Calculated properties

monoclinic B$_2$Pt$_6$Th (space group C2/m, monoclinic) was studied in r2SCAN, where its net magnetization equals 0.00 μB per atom. Within r2SCAN, cubic Mg$_4$P$_6$Pd$_3$Rh$_4$ (space group Pm-3n, cubic) is found to have an average volume per atom of 14.6 Å³ per atom. ThCr2Si2-type KNi$_2$Se$_2$(001) surface (NM calculation) was studied in PBE, where its work function equals 1.54 eV. Within r2SCAN, orthorhombic N$_3$PSr$_2$ (space group Cmcm, orthorhombic) is found to have a mass density of 4.55 g cm⁻³, an energy relative to competing phases of 96 meV/atom and an atomisation energy per atom of 4.67 eV/atom. Within r2SCAN, orthorhombic Cs$_3$NaO$_8$W$_2$ (space group Pmn2$_1$, orthorhombic) is found to have an E$_{form}$ of -2.35 eV/atom. Within r2SCAN, tetragonal Ge$_2$Ru$_5$TiV$_2$ (space group P4/mbm, tetragonal) is found to have a net magnetization of 0.24 μB per atom. Within r2SCAN, tetragonal Cl$_2$F$_2$HgK$_2$ (space group I4/mmm, tetragonal) is found to have a DOS effective mass of electrons m$_{de}$ of 0.61 m_0, a smallest principal value of the conduction-band effective mass tensor of 0.53 m_0, a heaviest principal electron mass of 0.67 m_0, an energy separation to the next conduction band at the CBM of 3.98 eV, a hole density-of-states effective mass of 10.40 m_0 and a hole effective mass in the lightest direction of 1.78 m_0. Within r2SCAN, K2PtS2 (space group Immm) is found to have an E$_{form}$ of -1.12 eV/atom. The (110) surface of D023 ZrAl3 (space group I4/mmm) was studied in r2SCAN, where its work function equals 4.06 eV. When ZrAl3 (phase not stated) is measured, the work function is 3.31 eV (1400 K, approximate). Within DD-r2SCANH with spin-orbit coupling, hexagonal Be$_3$O$_4$Sr (space group P-62c, hexagonal) is found to have a calculated energy band gap of 7.42 eV. Within r2SCAN+rVV10, AgBiTe2 (space group R-3m) is found to have an E$_{form}$ of -0.18 eV/atom. Within r2SCAN, ThHf2Sb (space group Cmcm) is found to have an E$_{form}$ of -0.57 eV/atom. Within r2SCAN+rVV10, hexagonal KNbS$_2$ (space group P6$_3$/mmc, hexagonal) is found to have an average volume per atom of 19.8 Å³ per atom. When it is measured, the volume is 19.65 Å³/atom (diffraction). cubic NbRe (space group Pm-3m, cubic) was studied in PBE, where its average volume per atom equals 16.4 Å³ per atom. Within HSE (33% exchange) defect energies with mass action, CdTe:As (20% ZnTe, [As] = 10^17.6 cm⁻³, growth temperature 520 °C, anion share 0.2) is found to have a log10 of the hole concentration in cm⁻³ of 17.39, a log10 of the compensating charge density in cm⁻³ of 16.2 and a μ − μ$_{sat}$ of -0.109 eV. SiO2: α-quartz with 1 N and 1 O added, in charge state −2, structure 654e98 was studied in PBEsol, where its energy difference ΔE with respect to the starting configuration equals -0.54 eV. trigonal BaNa$_2$O$_2$ (space group P-3m1, trigonal) (ion: Na, by: vacancy, directions: 1) was studied in r2SCAN (on a learned potential's structures, which DFT didn't relax again where its forces were small, with any size correction from that potential's own relaxations), where its E$_m$(V_Na) equals 0.18 eV. Within PBE, KSc4Ru2Te (space group Cmcm) is found to have a mass density of 4.75 g cm⁻³, an atomisation energy per atom of 4.84 eV/atom and an electronic DOS g(E$_F$) of 0.43 per eV per atom. Within r2SCAN, LaNiZnGe2 (space group I4mm) is found to have an E$_{form}$ of -0.60 eV/atom. Within r2SCAN+rVV10, the (111) surface of LaYNi4 (space group F-43m) (no spin) is found to have a γ$_{surf}$ of 1.44 J/m^2. tetragonal Cl$_2$Sr (space group P4/nmm, tetragonal) was studied in r2SCAN+rVV10, where its mass density equals 3.34 g cm⁻³, its energy relative to competing phases equals 68 meV/atom and its atomisation energy per atom equals 4.39 eV/atom. In the lab, Cl2Sr (Fm-3m) shows a cohesive energy of 295.2 kcal/mol. In the lab, Cl2Sr (fluorite, Fm-3m) shows a density of 3.052 g/cm³ (300 K, X-ray). Within r2SCAN+rVV10, the (111) surface of antifluorite Li2S (space group Fm-3m) is found to have an ionization potential of 4.81 eV. tetragonal AuDyPdSi$_2$(101) surface (space group I-4m2, tetragonal) was studied in r2SCAN, where its γ$_{surf}$ equals 1.46 J/m^2. tetragonal CoV (space group P4/mmm, tetragonal) was studied in PBE, where its E$_{form}$ equals -0.14 eV/atom.